{"compound": "TaHg3", "space_group": "Pm-3m", "method": "SevenNet-0 (machine-learned potential)", "lowest ω_opt(Γ) (< 0 if imaginary) [1/cm]": 40.81}
{"compound": "In3AlP2As2", "space_group": "Cm", "method": "DFT (PBE)", "mean bond length between the Al site and its 4 nearest neighbours [Å]": 2.454}
{"compound": "InBN2", "space_group": "P3m1", "method": "LAK", "remark": "without LO-TO splitting", "ω_max(Γ) [1/cm]": 1155}
{"compound": "erbium nickel silicide Er3NiSi3", "space_group": "C2/m", "method": "DFT (PBE)", "a-axis length [Å]": 10.26, "unit-cell parameter b [Å]": 4.161, "c-axis length [Å]": 13.42, "angle between the a and c axes of the conventional cell [°]": 110.5}
{"compound": "cesium manganese iron sulfide Cs2MnFeS4", "space_group": "Imm2", "system": "under biaxial strain of -3% in the (001) plane, other dimensions fixed", "method": "DFT (PBE)", "remark": "not the ground state", "⟨dNN⟩ [Å]": 2.488, "shortest bond length from Fe to its first coordination sphere [Å]": 2.205, "largest Fe–ligand distance in the first coordination shell [Å]": 2.209}
{"compound": "SnGe", "space_group": "C2/m", "system": "+4.5% biaxial strain in the (010) plane", "method": "DFT (PBEsol)", "largest Sn–ligand distance in the first coordination shell [Å]": 3.322, "strain perpendicular to the (010) plane [%]": -7.877}
{"compound": "BaNaAgSnSe4", "space_group": "C2", "system": "at 2 GPa", "method": "DFT (PBE)", "largest Ba–ligand distance in the first coordination shell [Å]": 3.446, "ΔV/V0 [%]": -5.934}
{"compound": "Mn2PtPd", "space_group": "Pmmm", "system": "+2.4% uniaxial strain along [100]", "method": "DFT (PBE)", "remark": "doubtful: the run may have ended in a false, metastable or unconverged electronic or spin state", "density of states N(E) averaged over approximately EF ± 0.4 eV [states/eV per atom]": 0.469}
{"compound": "Ge2SiN4", "space_group": "Fd-3m", "method": "HSEsol", "calculated minimum direct energy gap [eV]": 2.926}
{"compound": "2H-CuInO2", "space_group": "P63/mmc", "experimental value": "CuInO2 (3-layer polytype, R-3m): highest zone-centre phonon 678 cm⁻¹ (powder, Raman)", "method": "PET-OMat-S (machine-learned potential)", "remark": "without LO-TO splitting", "ω_max(Γ) [1/cm]": 679}
{"compound": "strontium hafnium zirconium oxide Sr3Hf2ZrO9", "space_group": "P-3m1", "method": "SevenNet-0 (machine-learned potential)", "formation energy from the elements [eV per atom]": -3.3}
{"compound": "gallium aluminum nitride Ga3AlN4", "space_group": "Cm", "method": "DFT-LDA", "V/N [Å3/atom]": 11}
{"compound": "Hf2TiVN4", "space_group": "P4mm", "method": "revTPSS", "calculated E_gap [eV]": 0.0}
{"compound": "hafnium selenide HfSe2", "system": "two-dimensional (2D) nanosheet, +2% in-plane biaxial strain", "method": "MACE-MPA-0 (machine-learned potential)", "strain energy [meV/atom]": 7.578, "average in-plane stress (tensile positive) [N/m]": 1.401}
{"compound": "Sn3Si3N8", "space_group": "Pm", "method": "PET-OMat-S (machine-learned potential)", "bulk modulus K [GPa]": 132}
{"compound": "gallium aluminum oxide Ga3AlO6", "space_group": "Cm", "system": "uniaxial strain ∥ [001]: +0.75%", "method": "GFN1-xTB (tight binding)", "V/N [Å3/atom]": 11}